a rock-salt InN(001) slab (Fm3̄m, No. 225) (thickness t = 4.6 Å) was studied in GGA-PBEsol, where its density of states within about 0.2 eV of the Fermi energy equals 0.097 states/eV per atom.

A substitutional Pd impurity at the Pt site in cubic intermetallic PtIn₂ (Fm3̄m, No. 225) (1 out of 8) was studied in GGA-PBEsol, where its density of states within about 0.4 eV of the Fermi energy equals 0.410 states/eV per atom.

As measured, bulk InTe (tetragonal TlSe-type, I4/mcm) has a band gap of 0.4 eV (77 K, scanning tunnelling spectroscopy). Within WC, a TlSe-type InTe(100) slab (thickness t = 12.9 Å) is found to have a calculated band gap E_g of 0.32 eV.

A neutral P-on-Se antisite (3-fold site) in a sheet of AgBiP₂Se₆ (supercell size: 30 atoms) was studied in GGA-PBE, where its thickness d from the bottommost to the topmost atom equals 3.910 angstrom and its maximum host-atom displacement equals 0.458 angstrom.